First-principles data

Ba$_6$Ni$_5$O$_{15}$ [R32, No. 155], substitutional gold on the nickel site (site 2 of 3), 1 in 5 | HSE06 (remark: doubtful) | theoretical largest E$_g$ near the Fermi energy: 1.655 eV
LiNbO3-type ZnSnO$_3$ [R3c, No. 161] | HSE06+SOC | theoretical largest E$_g$ near the Fermi energy: 3.127 eV | theoretical E$_{LUMO}$ − E$_{HOMO}$: 3.127 eV [expt.: band gap = 3.4 eV]
Li$_2$LaBiSe$_4$ [P2/m, No. 10], neutral lanthanum monovacancy, 32-atom cell | DD-r2SCANH | theoretical largest E$_g$ near the Fermi energy: 1.832 eV | theoretical E$_{LUMO}$ − E$_{HOMO}$: 0.000 eV | total magnetization of the cell: 1 Bohr magnetons | largest on-site spin moment: 0.173 Bohr magnetons
SrGa$_2$O$_4$ [Ama2, No. 40], neutral oxygen self-interstitial, 42-atom cell | HSE06 | theoretical largest E$_g$ near the Fermi energy: 2.570 eV | theoretical E$_{LUMO}$ − E$_{HOMO}$: 2.570 eV | total magnetization of the cell: 2 Bohr magnetons | largest on-site spin moment: 1.409 Bohr magnetons [expt.: undoped SrGa2O4 (phase not stated): optical gap = 4.7 eV (optical absorption)]
MgO$_2$ [Pa$\bar{3}$, No. 205], substitutional palladium on the magnesium site, 1 in 16 | HLE17 (remark: doubtful) | theoretical largest E$_g$ near the Fermi energy: 1.813 eV [expt.: MgO2 (Pa-3): optical gap = 4.41 eV (nanostructure, UV-Vis absorption)]
YMg$_7$C$_8$N$_{16}$ [C2/m, No. 12], middle pair | HSE06 (remark: doubtful) | theoretical largest E$_g$ near the Fermi energy: 2.369 eV
RbVN$_2$ [Fd$\bar{3}$m, No. 227], neutral vanadium monovacancy, 32-atom cell | BEEF-vdW | theoretical largest E$_g$ near the Fermi energy: 1.104 eV | theoretical E$_{LUMO}$ − E$_{HOMO}$: 0.000 eV
FrRbMnF6 [F-43m] | HSE06 | theoretical largest E$_g$ near the Fermi energy: 5.397 eV | theoretical E$_{LUMO}$ − E$_{HOMO}$: 5.397 eV | largest on-site spin moment: 2.674 Bohr magnetons
ecandrewsite (ZnTiO$_3$), substitutional germanium on the titanium site, 1 in 8 | DD-r2SCANH | theoretical largest E$_g$ near the Fermi energy: 5.358 eV | theoretical E$_{LUMO}$ − E$_{HOMO}$: 5.358 eV [expt.: undoped ZnTiO3 (R-3): band gap = 3.1 eV]
ordered MoS$_{0.5}$Se$_{1.25}$Te$_{0.25}$ [Pm, No. 6] | rVV10 | theoretical largest E$_g$ near the Fermi energy: 0.609 eV | theoretical E$_{LUMO}$ − E$_{HOMO}$: 0.609 eV
zircon (ZrSiO$_4$), substitutional platinum on the zirconium site, 1 in 6 | HSE06 | theoretical largest E$_g$ near the Fermi energy: 2.390 eV | theoretical E$_{LUMO}$ − E$_{HOMO}$: 2.269 eV [expt.: undoped ZrSiO4 (body-centred tetragonal, I41/amd): band gap = 6.5 eV (approximate experimental value)]
Cs2ThI6 [P-3m1] | HSE06 | theoretical largest E$_g$ near the Fermi energy: 4.069 eV | theoretical E$_{LUMO}$ − E$_{HOMO}$: 4.069 eV
CrW2TeO12 [P1], neutral missing O atom (VO) (site 10 of 12), 32-atom cell | DD-r2SCANH | theoretical largest E$_g$ near the Fermi energy: 2.908 eV | theoretical E$_{LUMO}$ − E$_{HOMO}$: 2.908 eV
beta-Al2TiO5 [Cmcm], Ni substituting for Al, 8.33% Ni | HSE06 (remark: doubtful: the cell isn't fully relaxed) | theoretical largest E$_g$ near the Fermi energy: 2.647 eV | theoretical E$_{LUMO}$ − E$_{HOMO}$: 2.647 eV | total magnetization of the cell: 3 Bohr magnetons | largest on-site spin moment: 2.137 Bohr magnetons
K$_2$BaMo$_2$O$_8$ [R$\bar{3}$m, No. 166], substitutional chromium on the molybdenum site, 1 in 4 | PBEsol | theoretical largest E$_g$ near the Fermi energy: 3.070 eV | theoretical E$_{LUMO}$ − E$_{HOMO}$: 3.070 eV
Ruddlesden-Popper Sr$_2$TiO$_4$ [I4/mmm, No. 139] | r2SCAN | theoretical largest E$_g$ near the Fermi energy: 2.426 eV | theoretical E$_{LUMO}$ − E$_{HOMO}$: 2.426 eV [expt.: band gap = 3.52 eV (powder, 295 K, diffuse reflectance)]